DFT results

[HSE06] F48GeS7Sn32 (R3): calculated band gap with SOC = 1.13 eV
[r2SCAN+rVV10] AsInTeZn (Pmn2_1): E_f = -0.43 eV per atom
[PBEsol ΔSCF, scaled to measurement] Cs3I6Y (P2_1/c): estimated lowest 4f→5d absorption energy of Ce³⁺ = 3.45 eV
[r²SCAN] Au2ScZr2 (I4/mmm): total magnetic moment per atom = 0.00 Bohr magnetons per atom
[r²SCAN] Ba3ScTi2O9 (Cmcm): D_calc = 5.51 g/cm³, crystal binding energy relative to isolated atoms = 6.32 eV per atom
[r2SCAN+D4] BiSbO2S (P-1): total magnetic moment per atom = 0.00 Bohr magnetons per atom
[r2SCAN+rVV10] Be4CdTe5 (Pmn2_1): total magnetic moment per atom = 0.00 Bohr magnetons per atom
[r²SCAN] Co3Ir2Os (P-62m): volume per atom = 12.7 Å³/atom
[r²SCAN] GaAlF6 (Fm-3m), (211) surface (remark: perhaps lowered by a distortion): surface energy γ = 0.86 J/m²
[r²SCAN] Co4Sc3Cr2V3O16 (P2): maximum on-site magnetic moment = 2.40 Bohr magnetons, net magnetization = 0.00 T, energy advantage of parallel spin alignment over the best alternative arrangement = -84 meV per magnetic atom
[learned potential, on a structure that it relaxed and DFT didn't] (001) AlNi5Se surface (P4/mmm), slab: large: carbon adsorption energy predicted by a machine-learning interatomic potential on a structure optimised by the potential rather than by DFT = 1.69 eV, oxygen adsorption energy predicted by a machine-learning interatomic potential on a structure optimised by the potential rather than by DFT = 0.88 eV, carbon adsorption energy minus oxygen adsorption energy from a machine-learning force field (MLFF), on an MLFF-optimised structure not optimised by DFT = 0.81 eV
[r2SCAN+rVV10] VTe3 (Cmcm): calculated band gap = 0.00 eV
[r²SCAN] O9Rb2Si4 (P6_3/m) (remark: without LO-TO splitting): highest phonon wavenumber at q = 0 (without LO–TO splitting) = 1207 cm-1
[r²SCAN] GeN8Si5 (Cc), point defect He_i: binding energy of a single interstitial He atom = -0.36 eV, relaxation volume of one He interstitial = 1.0 Å^3, difference in total cell magnetic moment (with minus without one interstitial He atom) = 0.00 Bohr magnetons
[r²SCAN] IrO6Ta2 (P4_2/mnm): shear modulus = 86 GPa, Young modulus = 231 GPa
[r2SCAN+rVV10] (051) titanium diantimonide surface (Pnnm): surface energy γ = 0.93 J/m²
[r²SCAN] chalcopyrite ZnGeAs2 (I-42d): Eb (hydrogenic donor) = 2.6 meV, effective donor Bohr radius aD = 182.3 Å, ε_static (point-charge screening) = 15.1
[HSE06] CuMgO6Si2 (P2_1/c): calculated band gap = 3.99 eV
[r2SCAN+rVV10] O3PdSr (P6_3cm): volume per atom = 13.4 Å³/atom
[HSE06] Cu2BeZrTe4 (P-42m): volume per atom = 27.4 Å³/atom
[r²SCAN] (131) C5OZr6 surface (C2/m): work function Φ = 3.12 eV
[the study of adsorption in BEEF-vdW (on RPBE's structures)] (10-11) AlB2-type ScZn2 surface, slab: large: BEEF-vdW ensemble uncertainty in the Cl adsorption energy = 0.19 eV, BEEF-vdW uncertainty in the adsorption energy of OH = 0.23 eV, BEEF-vdW error estimate for the adsorption energy of Cl relative to that of OH = 0.09 eV
[PBEsol] AuPd6Tc (C2/m): shear modulus = 77 GPa, Young modulus = 206 GPa
[r2SCAN+U+rVV10] BaMoO4 (Ia-3d): volume per atom = 18.9 Å³/atom [experimental value: BaMoO4 (I41/a): volume 16.67 Å³/atom (298 K, diffraction)]
[PBEsol] Mg4Pr6Pt7Y17 (P6_3mc): volume per atom = 26.9 Å³/atom
[r2SCAN+U ΔSCF, scaled to measurement] gadolinium aluminum garnet (Gd3Al5O12): estimated lowest 4f→5d absorption energy of Ce³⁺ = 2.52 eV
[r2SCAN+rVV10] (10-1) Al2Hg3Li2Mg2S9 surface (P1): surface energy γ = 0.67 J/m²
[r2SCAN+rVV10] La2O7Po2 (Fd-3m): E_f = -2.37 eV per atom
[r²SCAN] (001) Au2Ta surface (I4/mmm): surface energy γ = 1.13 J/m²
[PBEsol] B4Ti3 (Immm): shear modulus = 226 GPa, Young modulus = 515 GPa
[r2SCAN+rVV10] (101) OsP4Ru surface (P2/m): surface energy γ = 2.28 J/m²
[r2SCAN+rVV10] I18MnPb8Tb18 (Cm): D_calc = 7.22 g/cm³, E_compound − E_competing phases = 41 meV/atom, electronic DOS g(EF) = 0.00 per eV per atom